formula  symmetry  system  functional  remark  result  expt.
ordered MoSe0.25Te1.75  Pm  under uniaxial strain of -0.5% in the [100] direction  optB88-vdW  -  calculated band-gap energy 0.00 eV  -
B4N3P  R-3m  +1.5% shear strain between [1-100] and [11-20]  PBE+D3(BJ)  doubtful  mh* (harmonic average over directions) 1.038 m_0  -
RhIn  Pm-3m  constrained to the MgRh lattice  PBEsol  -  ⟨dNN⟩ 2.671 Å; average nearest-neighbor distance at the 8-coordinate In site 2.671 Å  -
stishovite (silicon(IV) oxide)  -  under uniaxial strain of +2.4% in the [110] direction  GW (G0W0@PBE)  -  calculated direct band gap 7.536 eV  unstrained SiO2 (P42/mnm): optical gap 8.75 eV (single crystal, 290 K, optical absorption threshold)
Au3Mg  P63/mmc  -  PET-OMat-S (machine-learned potential)  -  V/N 17.8 A^3/atom  Au3Mg (Cmcm): volume 16.92 Å³/atom (diffraction)
fluorite-type titanium(II) hydride  -  -  SevenNet-l3i5 (machine-learned potential)  -  min. optical phonon freq. at Γ (imag. as negative) 1074 cm-1  -
CrPO2S2  Cmmm  -  PBE  -  ρ 3.850 g/cm3; ⟨dNN⟩ 1.953 Å; lattice parameter along the a axis 6.013 Å; b 8.030 Å; c 3.200 Å; average nearest-neighbor distance at the 2-coordinate P site 1.752 Å  -
SnRuSr2O6  I4/m  under uniaxial strain of +0.8% in the [001] direction  SevenNet-0 (machine-learned potential)  -  V/N 13.3 A^3/atom  -
CdZn3SO3  Pm  +0.75% biaxial strain in the (001) plane  PBE+D4  -  calculated band-gap energy 0.33 eV  -
aluminum trichloride  C2/m  under biaxial strain of +2.4% in the (001) plane  PBE+D3  -  mh* (harmonic average over directions) 1.693 m_0; E_strained − E_unstrained 7.619 meV atom⁻¹; direction-averaged in-plane stress σip (positive for tension) 2.151 GPa  -
Zn2PdTi  Fm-3m  uniaxial ε_[110] = +2.4%, ε⊥ = 0  PET-MAD-S 1.6 (machine-learned potential)  -  E_strained − E_unstrained 5.669 meV atom⁻¹; tension-positive uniaxial stress 5.136 GPa  -
zinc silicon nitride  R3m  -  PBEsol  -  mh* (harmonic average over directions) 0.549 m_0  -
face-centered cubic elemental tin  -  -  AM05  -  bulk modulus B 56 GPa  Sn (β, I41/amd): bulk modulus 58 GPa
Rh4MgO8  R3m  -  PBEsol  -  V/N 11.7 A^3/atom  -
ZnMg2O3  P-3m1  -  HSE03  -  calculated band-gap energy 4.65 eV  -
Cd6S3SeTe2  P3m1  -  Stillinger-Weber (force field)  -  Hill shear modulus 28.67 GPa; Young's modulus (Voigt–Reuss–Hill average) 72.50 GPa; elastic tensor component C11 87.70 GPa; elastic tensor component C12 32.24 GPa; elastic tensor component C13 30.56 GPa; elastic tensor component C33 99.95 GPa  -
H2ZrTeO6  R-3  at 16 GPa  GLLB-SC  doubtful  mh* (harmonic average over directions) 1.378 m_0  -
Zn5Mg2STe6  R3m  -  SevenNet-0+D3(BJ) (machine-learned potential)  -  V/N 28.2 A^3/atom  -
Heusler Ni2MnSb  Fm-3m  -  PBEsol  -  V/N 13.3 A^3/atom  volume 13.50 Å³/atom (diffraction)
In2AsN  P-4m2  -3% biaxial strain in the (001) plane, other dimensions held  PBEsol  -  mean carrier speed at the Fermi energy 3.143 10⁵ m/s; E_strained − E_unstrained 23.25 meV atom⁻¹; direction-averaged in-plane stress σip (positive for tension) -6.255 GPa  -
Mn  Fm-3m  -  AM05  -  calculated band-gap energy 0.00 eV  Mn (β, P4132): band gap 0 eV (metallic, no gap)
ordered Cd0.5Zn0.5Se  P-4m2  -  Stillinger-Weber (force field)  without LO-TO splitting  highest optical phonon frequency at Γ 315 cm-1  -
ordered CdSe0.75S0.25  Pm-3m  +2% biaxial strain parallel to (001), zero out-of-plane strain  rSCAN  doubtful  electronic DOS in a window of about ±0.2 eV centered on the Fermi energy 0.043 states/eV per atom  -
MoSn3S8  R-3m  -  PET-OMat-S (machine-learned potential)  not the ground state  Hill shear modulus 22.18 GPa; Young's modulus (Voigt–Reuss–Hill average) 54.33 GPa; elastic tensor component C11 58.37 GPa; elastic tensor component C12 17.57 GPa; elastic tensor component C13 15.96 GPa; elastic tensor component C33 83.56 GPa  -